[MACE-MPA-0 (machine-learned potential)] CdSnSSe (#160): average volume per atom = 24.4 Å³/atom
[PBE] Sc2AlN3 (#164): calculated bandgap = 0.40 eV
[PBE] ScCuO2 (#194), using the CuGaO2 cell parameters: elastic stiffness c33 = 532.2 GPa, elastic stiffness c44 = 4.76 GPa, ν (Hill average) = 0.420
[PBEsol] ZrHfSi2O8 (#119), under an applied pressure of 12 GPa: average volume per atom = 10.3 Å³/atom
[SCAN] PbTi2C MAX phase, +1.5% isotropic strain within the (0001) plane: calculated bandgap = 0.00 eV
[rev-vdW-DF2] CoCl2 (#164), using the CoBr2 cell parameters: elastic stiffness c44 = 2.62 GPa, largest atomic spin magnetic moment = 2.509 μ_B, ν (Hill average) = 0.175; vs experiment: unstrained CoCl2 (rhombohedral, R-3m): ordered moment 3.1 μB (for Co, neutron diffraction)
[HSE06@PBE] TaBiO4 (#65): calculated Eg^dir = 3.198 eV; vs experiment: TaBiO4 (P-1): band gap 2.77 eV (powder, UV-visible diffuse reflectance)
[r²SCAN+rVV10] Ti2HfBa3O9 (#99), -3% strain applied along the [001] axis (remark: doubtful): mh* (harmonic average over directions) = 1.268 m0
[PBEsol] HfGe2Si3N8 (#6): shortest Hf–neighbor distance in the first coordination shell = 1.954 Å, longest Hf bond length in the first coordination shell = 2.042 Å
[rSCAN] Ti3ZrS8 (#115): DOS within ~0.4 eV of EF = 0.141 states/eV per atom
[SevenNet-0 (machine-learned potential)] Cu2AlGaO4 (Imm2): formation energy from the elements = -1.73 eV atom⁻¹
[PBE] Pd3NiGe4 (Pm), at 2.5 GPa: calculated bandgap = 0.00 eV
[PET-MAD-S 1.6 (machine-learned potential)] Cd2SSe (#6), -1.5% strain applied along the [100] axis: strain energy = 0.856 meV per atom, uniaxial stress σ (positive in tension) = -0.666 GPa
[PBE] fcc Ag: DOS within ~0.2 eV of EF = 0.275 states/eV per atom, mean Fermi speed = 13.90 10⁵ m/s, Voigt–Reuss–Hill shear modulus = 27.89 GPa, polycrystalline Young's modulus (Hill) = 75.95 GPa, elastic stiffness c11 = 111.6 GPa, elastic stiffness c12 = 81.49 GPa; vs experiment: shear modulus 30.3 GPa (fcc), Young's modulus 75.8 GPa (298 K), C11 122.2 GPa (fcc, single crystal, 298 K), C12 97.3 GPa (0 K, adiabatic)
[SevenNet-0 (machine-learned potential)] LuCdKH6 (#156) (remark: doubtful: it relaxed to a cell whose proportions differ from the given one's by over 8%): formation energy from the elements = -0.09 eV atom⁻¹
[HSE06@PBE] Mg4TeO7 (#216), -1.2% isotropic strain within the (001) plane: calculated Eg^dir = 2.453 eV
[PBE] PbGe (#216): average volume per atom = 33.2 Å³/atom
[PBEsol] GdIrSi3 (I4mm): DOS within ~0.2 eV of EF = 0.314 states/eV per atom, spin polarisation in the vicinity of the Fermi level = -13.45 %, largest atomic spin magnetic moment = 6.736 μ_B
[WC] As2SeTe2 (#166): calculated Eg^dir = 0.199 eV
[rev-vdW-DF2] Al2NP (#187): mh* (harmonic average over directions) = 1.302 m0
[PBE] BiAgAsI (#6), under an applied pressure of 1.5 GPa: DOS within ~0.2 eV of EF = 0.262 states/eV per atom
[LDA] sinoite (Si2N2O), biaxially strained by -3% in the (001) plane, cell otherwise fixed: strain energy = 19.67 meV per atom, average in-plane stress (σxx + σyy)/2 (tensile > 0) = -8.511 GPa
[PBEsol0] Ti2La3N3O4 (#119): calculated Eg^dir = 2.880 eV
[PBEsol] NiPtCoFe (#47): formation energy from the elements = -0.13 eV atom⁻¹
[r2SCAN] FeBi2ScO6 (#146), +2% isotropic strain within the (0001) plane (remark: not the ground state): largest atomic spin magnetic moment = 3.865 μ_B
[GW (G₀W₀@PBE)] Y2O3 (#191), initial structure: P321: calculated Eg^dir = 3.869 eV; vs experiment: Y2O3 (cubic, Ia-3): band gap 5.6 eV
[PBEsol] SnGeTe2 (R-3m), +2% biaxial strain in the (11-20) plane: strain energy = 7.473 meV per atom, average in-plane stress (σxx + σyy)/2 (tensile > 0) = 2.028 GPa
[MACE-MPA-0+D3(BJ) (machine-learned potential)] RuNiSi2 (P21): bulk modulus B0 = 240 GPa
[HSE06@PBE] CsRbSn2I6 (P4/mmm): calculated bandgap = 0.42 eV; vs experiment: Cs0.5Rb0.5SnI3 (alloy, Pnma): band gap 1.5 eV (film, photoluminescence peak)
[r2SCAN] Mg3PbS4 (#160), under an applied pressure of 2 GPa: average volume per atom = 24.3 Å³/atom
[optB88-vdW] Pb2AlPd3Br2 (#44) (remark: doubtful: the k-mesh, or the interpolation on it, may be too coarse): DOS within ~0.2 eV of EF = 0.360 states/eV per atom
[GLLB-SC] MoSe2, sheet, +1% biaxial strain in its plane: calculated Eg^dir = 2.030 eV